First-principles data

MACE-MPA-0 (machine-learned potential) gives orthorhombic InSbTe4 (Cmmm) a mean atomic volume of 37 Å^3/atom.
PBEsol gives tetragonal K2SnF4 (I4/mmm) a ρ of 3.115 g cm⁻³, a mean nearest-neighbor separation of 2.363 Å, a lattice constant a of 4.654 Å, a cell parameter along the c axis of 13.43 Å and a Sn-site bond length averaged over the 6 nearest neighbours of 2.322 Å.
PBE predicts that MnAl2O4 spinel (Fd-3m) (remark: not the ground state) has a largest local spin magnetic moment μ_spin of 4.462 Bohr magnetons. In the lab, it shows an ordered moment of 3.3 μB (spinel, for Mn, neutron diffraction).
PBEsol predicts that monoclinic Ni3GeSi2 (P21/m) has a mean atomic volume of 12 Å^3/atom.
PET-OMat-S (machine-learned potential) predicts that tetragonal NbWO5 (I4mm) (under 6 GPa) has a mean atomic volume of 18 Å^3/atom.
MACE-MPA-0+D3(BJ) (machine-learned potential) predicts that bulk Janus 3R-MoSSe (under biaxial strain of -3% in the (0001) plane) has an E_strained − E_unstrained of 32.60 meV/atom and a half-trace of the in-plane stress tensor (compression negative) of -9.794 GPa.
PBEsol predicts that orthorhombic Ni3Cu3Sn2 (Amm2) has a formation energy from the elements of -0.1 eV per atom.
PET-OMat-S+D3(BJ) (machine-learned potential) gives hexagonal AlBNAs (P-6m2) a c44 of 3.30 GPa and a ν (Hill average) of 0.300.
MACE-MPA-0+D3(BJ) (machine-learned potential) predicts that half-Heusler LuNiBi (F-43m) (-1.5% equibiaxial strain in (001), other strain components zero) (remark: without LO-TO splitting) has a highest optical phonon frequency at Γ of 181 cm-1.
PBEsol gives GeSnO4 (P21/m) a ρ of 5.793 g cm⁻³, a mean nearest-neighbor separation of 1.930 Å, a lattice constant a of 3.877 Å, a b of 3.868 Å, a cell parameter along the c axis of 9.762 Å and a conventional unit cell angle β of 90.46 degrees.
PBE gives tetragonal NaFeNb2O6 (P4/mmm) (under 10 GPa) a lattice constant a of 3.908 Å, a cell parameter along the c axis of 7.813 Å, a ρ of 5.019 g cm⁻³ and a mean nearest-neighbor separation of 2.111 Å.
PBEsol predicts that RbLaCuO3 (Imm2) (at 8 GPa) has a lattice constant a of 3.538 Å, a b of 3.950 Å, a cell parameter along the c axis of 12.18 Å, a ρ of 6.553 g cm⁻³, a mean nearest-neighbor separation of 2.078 Å and a shortest La nearest-neighbour distance of 2.210 Å.
PET-OMat-S (machine-learned potential) gives orthorhombic WTiO4 (Cmmm) (under biaxial strain of +1% in the (010) plane) (remark: doubtful: it relaxed to a cell whose proportions differ from the given one's by over 8%) a mean atomic volume of 12 Å^3/atom.
r2SCAN gives monoclinic LiAsSe2 (Cc) a mean atomic volume of 23 Å^3/atom. Experiment gives it a volume of 21.74 Å³/atom (100 K, diffraction).
PET-OMat-S (machine-learned potential) gives orthorhombic WPt2Si3 (Pmc21) a mean atomic volume of 15 Å^3/atom.
PBEsol gives GdAgOSe (I41md) a ρ of 7.877 g cm⁻³, a mean nearest-neighbor separation of 2.344 Å, a lattice constant a of 5.335 Å, a cell parameter along the c axis of 10.67 Å and an O-site bond length averaged over the 6 nearest neighbours of 2.570 Å.
PBE predicts that rhombohedral CaPdF6 (R-3) (under biaxial strain of -3% in the (0001) plane) has a calculated band gap of 2.2 eV.
PBE+D3(BJ) predicts that cubic germanium (Ia-3) has a DOS within ~0.2 eV of EF of 0.173 states/eV per atom.
SevenNet-l3i5 (machine-learned potential) gives orthorhombic PZT 50/50 (Pmm2) (remark: without LO-TO splitting) a highest optical phonon frequency at Γ of 716 cm-1.
PET-MAD-S 1.6 (machine-learned potential) gives orthorhombic MgCdHg2Se4 (Pmm2) (remark: without LO-TO splitting) a highest optical phonon frequency at Γ of 279 cm-1.
PBEsol gives orthorhombic manganese disulfide (Pnma) (under biaxial strain of +0.8% in the (001) plane) a lattice constant a of 11.54 Å, a b of 3.288 Å, a cell parameter along the c axis of 4.983 Å, a ρ of 4.183 g cm⁻³, a mean nearest-neighbor separation of 2.254 Å and a shortest S nearest-neighbour distance of 2.229 Å. As measured, unstrained MnS2 (hauerite (pyrite type), Pa-3) has a density of 3.463 g/cm³ (natural mineral, specific gravity).
r2SCAN predicts that monoclinic cobalt aluminide (Cm) has a DOS within ~0.2 eV of EF of 0.585 states/eV per atom, a DOS spin polarization near EF of -35.22 % and a largest local spin magnetic moment μ_spin of 1.323 Bohr magnetons.
PBEsol predicts that cubic MnFeGa4O8 (F-43m) (under 9 GPa) (remark: doubtful) has a lattice constant a of 8.192 Å, a ρ of 6.254 g cm⁻³ and a mean nearest-neighbor separation of 1.920 Å.
LDA predicts that monoclinic SnGe3Te4 (Pm) (under biaxial strain of -3% in the (001) plane) (remark: doubtful) has a DOS within ~0.2 eV of EF of 0.101 states/eV per atom.